First-principles data

Compound  Space group  Case  experimental value  Functional  Remark  Theoretical E_gap [eV]
Al1 Au1 Ti1  I4mm  -  -  HSE12s  -  0.00
lanthanum yttrium oxide (LaYO3)  P-3m1  2:2 superlattice  -  r2SCAN0  -  6.52
Ag1 Cu2 Ga1  P4/mmm  -  -  r2SCAN-L  -  0.00
Nb5Cu  Cmmm  -  -  HISS  -  0.00
IrCuAl4  C2/m  -  -  HSE06 hybrid DFT  -  0.00
Fe6SnGe  P4/mmm  -  -  HISS  -  0.00
Al4 N5 Sc1  I-4m2  uniaxially strained by -2.25% along [100]  Sc0.20Al0.80N (wurtzite, P63mc): band gap = 5.4 eV (film, optical absorption)  HSE06 hybrid DFT  -  3.72
YAuAgIn  F-43m  -  -  WC  -  0.00
Hf1 P2 Ru2  I4/mmm  -  -  HSE06 hybrid DFT  -  0.00
C1 Ge1 Mo2 Si1 Sr1  P4mm  -  -  HSE06 hybrid DFT  -  0.00
Fe1 Mn1 Ni8 Pt2  C2/m  -  -  HSE06 hybrid DFT  -  0.00
Cu1 S2 Se1 Sn1 Y1  Cc  -  -  DFT (PBEsol)  -  1.19
lanthanum oxide (La2O3)  R-3  -  La2O3 (P-3m1): band gap = 6.0 eV (approximate)  M05  -  5.95
SrAg2SnSi  I4mm  on the lattice of SrMg2SnSi  -  BLYP  -  0.00
beta-gallium(II) sulfide  -  -  band gap = 2.5 eV  r2SCAN+D4  -  1.95
Al1 Si1 Te3  C2/m  +1% (001) biaxial strain  -  evGW@r2SCAN  -  1.94
Al2 B2 O7 Sr1  R32  -  -  HSE06 hybrid DFT  -  6.41
Nb5Al  Cmmm  -  -  HISS  -  0.00
Al1 Ga1 Sb2  P3m1  -  -  DFT-LDA  doubtful: the gap is so narrow that the bands may be crossed or inverted  0.06
Cl4 Cs2 F2 Ge1  I4/mmm  under biaxial strain of +3% in the (001) plane, other dimensions fixed  -  DFT-LDA  -  3.07
Ag1 F6 Pt1 Rb1  P312  -  -  DD-PBE0  -  7.11
β-beryllium oxide  -  +3% (110) biaxial strain  unstrained BeO (wurtzite, P63mc): band gap = 10.6 eV  r2SCAN0  -  9.81
Ag2 Mg1 Se4 Ti1  I-4  strained +0.75% in shear between [110] and [001]  -  DFT (PBEsol)  -  1.01
hexagonal diamond Si  P63/mmc  -  band gap = 1.2 eV (4-layer polytype, optical transmission)  HSE06 hybrid DFT  -  0.99